Computed values

## orthorhombic lead bromide iodide (PbIBr) (space group Pnma)
r2SCAN+rVV10 results
formation energy: -0.9 eV per atom

## La3MgBi5 (space group P63/mcm)
r2SCAN+rVV10 results
formation energy: -0.9 eV per atom

## hexagonal KBC₇ (space group P6̄m2)
r²SCAN results
formation energy: -0.1 eV per atom

## CsPdTlAs2 (space group Cmcm)
r2SCAN+rVV10 results
formation energy: -0.4 eV per atom

## cubic Pt₃Ta (space group Pm3̄m)
r²SCAN results
formation energy: -0.6 eV per atom

## orthorhombic Tl₂Li₂SiTe₄ (space group Ibam)
r2SCAN+rVV10 results
formation energy: -0.6 eV per atom

## tetragonal Cu₂BaAs₂ (space group I4/mmm)
r2SCAN+rVV10 results
formation energy: -0.6 eV per atom

## orthorhombic RhScH₃ (space group Cmcm)
PBEsol results
formation energy: -0.6 eV per atom

## KAu4Cd2 (space group I4/mmm)
r²SCAN results
formation energy: -0.3 eV per atom

## Zr2HCl4 (space group Pm)
optB86b-vdW results
formation energy: -1.6 eV per atom

## monoclinic zinc selenite (ZnSeO₃) (space group P2₁/c)
r²SCAN results
formation energy: -1.2 eV per atom
experiment: ZnSeO3 (β): formation enthalpy = -652.7 kJ/mol (single crystal, 298.15 K, solution calorimetry)

## Ca2MgSb2 (space group P-3m1)
r2SCAN+rVV10 results
formation energy: -0.9 eV per atom

## orthorhombic Mg₂NaSe₂Cl (space group Cmc2₁)
r²SCAN results
formation energy: -1.6 eV per atom

## HBO2 (space group Cc)
r2SCAN+D4 results
formation energy: -2.0 eV per atom
experiment: HBO2 (phase not stated): formation enthalpy = -794.25 kJ/mol (298.15 K)

## tetragonal Ir₂Sc (space group I4̄2d)
r²SCAN results
formation energy: -0.8 eV per atom
experiment: Ir2Sc (Fd-3m): formation enthalpy = -198.9 kJ/mol, or -0.6872 eV/atom (powder, direct synthesis calorimetry)

## trigonal SnAlSrH (space group P3m1)
r²SCAN results
formation energy: -0.6 eV per atom

## hexagonal Zn₄LiAsSe₃ (space group P6₃mc)
HSE06+D3 results
formation energy: -0.7 eV per atom

## orthorhombic Cu₃SeS₂ (space group Cmcm)
r2SCAN+rVV10 results
formation energy: -0.2 eV per atom

## tetragonal copper(I) tetrabromoaluminate (CuAlBr₄) (space group P4̄2c)
rev-vdW-DF2 results
formation energy: -0.9 eV per atom

## orthorhombic GaPtSr₂Ge₂ (space group Imm2)
r2SCAN+rVV10 results
formation energy: -0.8 eV per atom

## monoclinic Ga₂HTe₂Cl (space group Cm)
rev-vdW-DF2 results
formation energy: -0.4 eV per atom

## orthorhombic potassium aurate (KAuO₂) (space group Pmmm)
r2SCAN+rVV10 results
formation energy: -0.9 eV per atom

## tetragonal MnLiAs (space group P4/nmm)
r²SCAN results
formation energy: -0.7 eV per atom

## hexagonal IrOsAc₂I (space group P6̄m2)
r2SCAN+rVV10 results
formation energy: -0.8 eV per atom